Within MEAM (force field), orthorhombic MnFe2 in Cmcm (remark: without LO-TO splitting) is found to have a maximum zone-center phonon frequency (no LO-TO splitting) of 250 cm-1. Sr2PdZnN in P4/mmm was studied in DFT (r2SCAN), where its volume equals 21.5 Å³/atom. Within PET-OMat-S (machine-learned potential), tetragonal CaYRh2 in P4/mmm is found to have a volume of 20.3 Å³/atom. Ca2LaNbO6 in I4/m was studied in DFT-PBEsol, where its theoretical band gap Eg equals 2.95 eV. rhombohedral Ti2N in R-3m (under 8 GPa) was studied in hybrid DFT (HSE06) (remark: without LO-TO splitting), where its maximum zone-center phonon frequency (no LO-TO splitting) equals 668 cm-1. Within hybrid DFT (HSE06), scheelite-type YVO4 (-2% [001] uniaxial strain) is found to have a theoretical band gap Eg of 4.38 eV. Measurements on YVO4 (I41/amd) find an optical gap of 3.78 eV (at an unstated temperature, by optical absorption, on a single crystal). tetragonal HfMo5Ga2 in P-4m2 (lattice fixed to that of HfCr5Ga2) was studied in DFT-PBEsol (remark: doubtful), where its N(E) within ~0.2 eV of EF equals 0.493 states/eV per atom. tetragonal Ga2AlP2As in I-4m2 was studied in DFT (r2SCAN) (remark: without LO-TO splitting), where its maximum zone-center phonon frequency (no LO-TO splitting) equals 439 cm-1. Within DFT (r2SCAN), orthorhombic Pt2Cu3Ni3 in Fmmm is found to have a mass density of 12.89 g cm⁻³, a mean nearest-neighbour distance of 2.582 angstrom, a lattice parameter along the a axis of 7.297 angstrom, a b lattice parameter of 7.306 angstrom, a unit-cell edge length c of 7.313 angstrom and a Ni–neighbour distance averaged over the 12 closest atoms of 2.583 angstrom. rhombohedral InGaZnO4 in R3m was studied in evGW0@r2SCAN, where its theoretical direct band gap equals 3.347 eV. In the lab, InGaZnO4 (R-3m) shows a band gap of 3.5 eV (single crystal). Within hybrid DFT (HSE06), rhombohedral BeZn3Te4 in R3m (strained +4.5% in shear between [1-100] and [0001]) is found to have a theoretical direct band gap of 2.500 eV. orthorhombic Li2Ni4AsP3 in Amm2 was studied in PET-OMat-S (machine-learned potential), where its transverse sound velocity vt of the polycrystalline aggregate equals 2.563 km/s and its θD from the mean sound velocity equals 360.0 K. Within PET-OMat-S (machine-learned potential), tetragonal MgTi2Rh3 in P4/mmm is found to have a min. optical phonon freq. at Γ (imag. as negative) of 94.41 cm-1. MoFe2ScN in P4/mmm (on the lattice of MoFe2GaN) was studied in DFT (r2SCAN) (remark: without LO-TO splitting), where its maximum zone-center phonon frequency (no LO-TO splitting) equals 628 cm-1. Within hybrid DFT (HSE06), tetragonal Mn2FeSi in P4/mmm (lattice fixed to that of Mn2FeZn) (remark: doubtful: it relaxed to a cell whose proportions differ from the given one's by over 8%) is found to have a min. optical phonon freq. at Γ (imag. as negative) of 143.3 cm-1. MoPt2-type VPt2 (-1% isotropic strain within the (001) plane) was studied in WC, where its N(E) within ~0.2 eV of EF equals 0.671 states/eV per atom and its ⟨vF⟩ equals 4.723 10⁵ m/s. orthorhombic TiMnSn2O8 in Immm was studied in DFT (r2SCAN), where its theoretical band gap Eg equals 0.90 eV. TiHf2V in F-43m was studied in DFT (r2SCAN) (remark: doubtful), where its volume equals 19.5 Å³/atom. Within DFT-PBEsol, triclinic Na2AgTlBr5Cl in P1 is found to have a compression modulus of 26 GPa. Within hybrid DFT (HSE06), orthorhombic SnO2 in Pbca is found to have a volume of 10.8 Å³/atom. When SnO2 (P42/mnm) is measured, the volume is 11.92 Å³/atom (diffraction). Within DFT-PBEsol, triclinic MgBeGe2As3P in P1 is found to have a hole eff. mass (directional harmonic avg.) of 0.195 mₑ, a GH of 36.42 GPa, an isotropic Young's modulus in the Voigt–Reuss–Hill (VRH) scheme of 92.68 GPa, a max. Γ phonon freq. (computed cell) of 516.6 cm-1, a mixing enthalpy with respect to I-4 MgBeGe2P4 and I-4 MgBeGe2As4 of 1.697 meV atom⁻¹ and a Poisson's ratio νH in the Hill approximation of 0.272. orthorhombic Sr2MnO3 in Immm (+1% [010] uniaxial strain) was studied in DFT-PBEsol, where its magnetic moment per atom equals 0.54 μB/atom. Within optPBE-vdW, tetragonal Ir5Co in P4/mmm is found to have a magnetic moment per atom of 0.22 μB/atom. rhombohedral Ga5P2As2Sb in R3m was studied in DFT-PBEsol, where its elastic tensor component C44 equals 37.00 GPa, its Poisson's ratio νH in the Hill approximation equals 0.255, its empirical Vickers hardness estimate equals 6.090 GPa, its longitudinal wave velocity of the polycrystalline aggregate equals 4.961 km/s, its transverse sound velocity vt of the polycrystalline aggregate equals 2.844 km/s and its θD from the mean sound velocity equals 332.1 K.